Simulation summary

Within r2SCAN+rVV10, CeSnCl6 (P-31c) is found to have an atomic volume of 29 Å^3/atom.
cesium tellurate (Cs2TeO4) (No. 62) was studied in HSEsol, where its atomic volume equals 23 Å^3/atom.
Hf2As4O13F2 (No. 5) was studied in r2SCAN+rVV10, where its atomic volume equals 16 Å^3/atom.
LaRe4Al8 (No. 139) was studied in r2SCAN, where its atomic volume equals 17 Å^3/atom.
When CuPtF6 (P-1) is measured, the volume is 12.28 Å³/atom (diffraction). Within PBE, CuPtF6 (P-1) is found to have an atomic volume of 13 Å^3/atom.
Within r2SCANh, ZnHfO3 (No. 161) is found to have an atomic volume of 11 Å^3/atom.
Ba3H4Cl (No. 146) was studied in r2SCAN+rVV10, where its atomic volume equals 23 Å^3/atom.
Fe2Si2O5(OH)4 (P1) was studied in r2SCAN+U+rVV10, where its atomic volume equals 10 Å^3/atom.
Within r2SCAN, Rb2Yb2Pt7 (P-3m1) is found to have an atomic volume of 23 Å^3/atom.
TmMgAg2Zn2 (No. 20) was studied in r2SCAN, where its atomic volume equals 18 Å^3/atom.
Within r2SCAN, RbVF4 (No. 127) is found to have an atomic volume of 15 Å^3/atom.
Re2CoRuOs4 (No. 38) was studied in r2SCAN, where its atomic volume equals 14 Å^3/atom.
Within r2SCAN+rVV10, Li2BaSnSe4 (No. 121) is found to have an atomic volume of 27 Å^3/atom.
Within r2SCAN+rVV10, AgTcCl6 (No. 2) is found to have an atomic volume of 22 Å^3/atom.
Within r2SCAN, BaSrSi2O6 (C2/c) is found to have an atomic volume of 15 Å^3/atom.
Measurements on ErCu4Cd (F-43m) find a volume of 15.40 Å³/atom (diffraction). ErCu4Cd (No. 216) was studied in PBE, where its atomic volume equals 16 Å^3/atom.